First-principles data

Experimentally, Sn2Ga2S5 (Pna21) has a volume of 23.33 Å³/atom (diffraction). Within rev-vdW-DF2, trigonal Sn2Ga2S5 (P-3m1) is found to have a volume of 21 Å³ per atom.
Measurements on ZrSiO4 (I41/a) find a volume of 10.09 Å³/atom (diffraction). Within PET-OMAD-S (machine-learned potential), scheelite-type zirconium(IV) silicate is found to have a volume of 10 Å³ per atom.
rhombohedral strontium hafnium oxide (SrHfO3) (R3m) (at 5 GPa) was studied in SevenNet-l3i5 (machine-learned potential) (remark: doubtful), where its volume equals 14 Å³ per atom.
monoclinic Ta2Nb2CN3 (Cm) was studied in PET-MAD-S 1.6 (machine-learned potential), where its volume equals 11 Å³ per atom.